{"formula": "CdMg3O4", "sg": "#65", "xc": "PBEsol+D3", "remark": "doubtful: it includes the strain energy of another functional's geometry", "formation enthalpy [eV atom⁻¹]": -2.44}
{"formula": "OSe2Sr3", "sg": "#164", "xc": "HSE06 hybrid DFT", "calculated Eg [eV]": 2.99}
{"formula": "AlN2Sc", "sg": "#160", "case": "at 3 GPa", "xc": "PET-OMAD-S (machine-learned potential)", "orientation-averaged phonon thermal conductivity at 300 K [W m-1 K-1]": 89.00, "κph(300 K) perpendicular to the c axis [W m-1 K-1]": 104.3, "c-axis κ_lat at 300 K [W m-1 K-1]": 58.34, "directionally averaged lattice thermal conductivity at 300 K without isotope scattering [W m-1 K-1]": 89.08}
{"formula": "CdMgZnSSe2", "sg": "Cc", "case": "-0.75% uniaxial strain along [010]", "xc": "MACE-MPA-0 (machine-learned potential)", "elastic strain energy [meV atom⁻¹]": 0.235, "uniaxial stress (+ tensile, − compressive) [GPa]": -0.394}
{"formula": "FeGeRuTi", "sg": "#216", "xc": "r2SCAN meta-GGA", "remark": "doubtful", "effective mass of electrons [m_e]": 1.28}
{"formula": "Cl6MgSrTl2", "sg": "#148", "xc": "HSE06 hybrid DFT", "remark": "without LO-TO splitting", "maximum zone-center phonon frequency (no LO-TO splitting) [cm⁻¹]": 257}
{"formula": "InK2Sr", "sg": "#123", "xc": "HSE06 hybrid DFT", "C33 [GPa]": 11.54, "C44 [GPa]": 3.88, "Poisson's ratio (Voigt–Reuss–Hill average)": 0.311, "longitudinal acoustic velocity (polycrystalline average) [km/s]": 2.338, "transverse elastic wave velocity in the polycrystal [km/s]": 1.225, "Debye temperature from elastic wave velocities [K]": 109.8}
{"formula": "ScAl3N4", "sg": "R3m", "case": "+1.5% biaxial strain in the (0001) plane, other dimensions held", "xc": "HSEsol", "calculated Eg [eV]": 4.07}
{"formula": "AlBa3FO4", "sg": "#140", "xc": "DFT (PBEsol)", "average volume per atom [A^3/atom]": 16.3}
{"formula": "AuNb7", "sg": "#123", "case": "at 16 GPa", "xc": "optB88-vdW", "average volume per atom [A^3/atom]": 16.8}
{"formula": "CdZnSSe", "sg": "Cm", "xc": "r2SCAN meta-GGA", "frequency of the lowest Γ-point optical mode (negative values denote imaginary frequencies) [cm⁻¹]": 34.06, "orientationally averaged electronic relative permittivity εr,∞": 5.948, "directionally averaged long-wavelength refractive index": 2.439}
{"formula": "wurtz-stannite Ag2CdS4Si", "case": "+0.8% biaxial strain in the (010) plane", "xc": "r2SCAN+D4", "elastic strain energy [meV atom⁻¹]": 0.605, "average in-plane stress (tensile positive) [GPa]": 0.557}
{"formula": "InOF", "sg": "P21/c", "xc": "r2SCAN meta-GGA", "formation enthalpy [eV atom⁻¹]": -2.26}
{"formula": "BeMgP4Si2", "sg": "#82", "xc": "HSE06 hybrid DFT", "calculated Eg [eV]": 1.98}
{"formula": "dicalcium nitride hydride (Ca2NH)", "sg": "#164", "xc": "PET-MAD-S 1.6 (machine-learned potential)", "average volume per atom [A^3/atom]": 16.2, "measured": "Ca2NH (Fd-3m): volume = 16.28 Å³/atom (293 K, diffraction)"}
{"formula": "PbMnBr2I2", "sg": "C2/m", "xc": "HSE06+D3(BJ)", "calculated Eg [eV]": 3.20}
{"formula": "As4CdGe2Mg", "sg": "#82", "case": "at 2 GPa", "xc": "HSE06 hybrid DFT", "ΔV/V0 [%]": -3.037}
{"formula": "Ag2CdS2Se2Sn", "sg": "#6", "xc": "HSE06 hybrid DFT", "remark": "doubtful: the gap is so narrow that the bands may be inverted", "effective mass of electrons [m_e]": 0.11}
{"formula": "Cu3Ti", "sg": "#225", "xc": "HSE12s", "N(E) within ~0.2 eV of EF [states/eV per atom]": 0.771, "mean Fermi velocity ⟨vF⟩ [10⁵ m/s]": 3.693, "G_Hill [GPa]": 30.78, "E_VRH [GPa]": 85.73, "C11 [GPa]": 208.7, "C12 [GPa]": 61.16}
{"formula": "AlCuPtZr", "sg": "#216", "xc": "HISS", "average volume per atom [A^3/atom]": 15.8}
{"formula": "Sc2HfN3", "sg": "Immm", "xc": "HSE12s", "remark": "without LO-TO splitting", "maximum zone-center phonon frequency (no LO-TO splitting) [cm⁻¹]": 593}
{"formula": "AlBiO6Zn2", "sg": "#146", "case": "-1% biaxial strain in the (11-20) plane", "xc": "r2SCAN meta-GGA", "elastic strain energy [meV atom⁻¹]": 1.886, "average in-plane stress (tensile positive) [GPa]": -2.843}
{"formula": "CdCl6CsTl", "sg": "#149", "case": "-1.5% biaxial strain in the (0001) plane", "xc": "MACE-MPA-0 (machine-learned potential)", "elastic strain energy [meV atom⁻¹]": 1.609, "average in-plane stress (tensile positive) [GPa]": -0.456}
{"formula": "AgBiNa2", "sg": "#63", "xc": "DFT (PBEsol)", "average volume per atom [A^3/atom]": 26.8}
{"formula": "AgCdGeNaSe4", "sg": "#82", "xc": "r2SCAN meta-GGA", "remark": "doubtful", "orientationally averaged effective hole mass (harmonic average) [m_e]": 0.379}
{"formula": "Pb3Si2", "sg": "#166", "xc": "DFT-LDA", "remark": "without LO-TO splitting", "maximum zone-center phonon frequency (no LO-TO splitting) [cm⁻¹]": 437}
{"formula": "Ca2Mg3Pd2", "sg": "#12", "xc": "PET-OMat-S (machine-learned potential)", "G_Hill [GPa]": 20.87, "E_VRH [GPa]": 54.11, "Poisson's ratio (Voigt–Reuss–Hill average)": 0.297, "longitudinal acoustic velocity (polycrystalline average) [km/s]": 4.392, "transverse elastic wave velocity in the polycrystal [km/s]": 2.362, "Debye temperature from elastic wave velocities [K]": 275.2}
{"formula": "Ti2Rh", "sg": "I4/mmm", "xc": "HISS", "calculated Eg [eV]": 0.00, "measured": "Ti2Rh (phase not stated): band gap = 0 eV (a metal, no gap)"}
{"formula": "HgTe4Zn3", "sg": "#38", "xc": "DFT-LDA", "average volume per atom [A^3/atom]": 28.9}
{"formula": "HfO6Sr2Zr", "sg": "#8", "xc": "DFT (PBEsol)", "G_Hill [GPa]": 42.18, "E_VRH [GPa]": 113.1, "max. Γ phonon freq. (computed cell) [cm⁻¹]": 648.7, "energy relative to the composition-weighted average of SrZrO3 and SrHfO3 in their C2/m forms [meV atom⁻¹]": 0.171, "Poisson's ratio (Voigt–Reuss–Hill average)": 0.340, "longitudinal acoustic velocity (polycrystalline average) [km/s]": 5.386}
{"formula": "CdMg2Te4Zn", "sg": "#25", "xc": "GW (G₀W₀@HSE06)", "calculated Eg [eV]": 2.93}
{"formula": "Ga4AlBAs6", "sg": "P3m1", "xc": "WC", "remark": "doubtful: it includes the strain energy of another functional's geometry", "formation enthalpy [eV atom⁻¹]": -0.17}